rhombohedral Ta2SiC in R-3m was studied in PBEsol, where its formation energy equals -0.44 eV per atom. Within PBEsol, tetragonal CoIrW2 in I4/mmm is found to have a lowest zone-center optical phonon frequency (negative if imaginary) of 137.9 cm^-1. smithsonite (ZnCO3) in R-3c was studied in PET-MAD-S 1.6 (machine-learned potential), where its Tr(κL)/3 at 300 K equals 4.888 W/(m·K), its phonon thermal conductivity κph in the plane normal to c at 300 K equals 4.717 W/(m·K), its lattice thermal conductivity κL along c at 300 K equals 5.228 W/(m·K) and its isotropic average of the lattice thermal conductivity tensor at 300 K in the absence of isotopic disorder equals 4.963 W/(m·K). When it is measured, the thermal conductivity is 3.43 W/(m K) (polycrystal, 97% dense, 308 K, steady state) and the thermal conductivity is 3.47 W/(m K) (polycrystal, 308 K, Birch-type apparatus on machined disks). orthorhombic Cd2BaO3 in Immm was studied in LDA, where its formation energy equals -1.73 eV per atom.